DFT results

With HSE06, we obtain for Zn3Be2S5 (I-4m2) an average volume per atom of 17.6 Å³ per atom. Calculations on AgCu2Sc3Se6 (P2/m) with r2SCAN yield an average volume per atom of 21.3 Å³ per atom. Calculations on Ni$_3$Ge (P6$_3$/mmc) with r2SCAN yield an average volume per atom of 11.0 Å³ per atom. Calculations on MnFeF$_5$ (C2/c) with r2SCAN+U yield an average volume per atom of 13.2 Å³ per atom. With HSE06, we obtain for ordered In$_{0.5}$Al$_{0.5}$As (Pna2$_1$) an average volume per atom of 25.5 Å³ per atom. Calculations on Cs8TlPb6BiO12 (P1) with HSE06 yield an average volume per atom of 27.9 Å³ per atom. Calculations on Zr2Si (I4/mcm) with r2SCAN yield an average volume per atom of 19.4 Å³ per atom. Measurements on it find a volume of 19.29 Å³/atom (diffraction). Calculations on Sr3SnS4 (I-43m) with r2SCAN yield an average volume per atom of 27.5 Å³ per atom.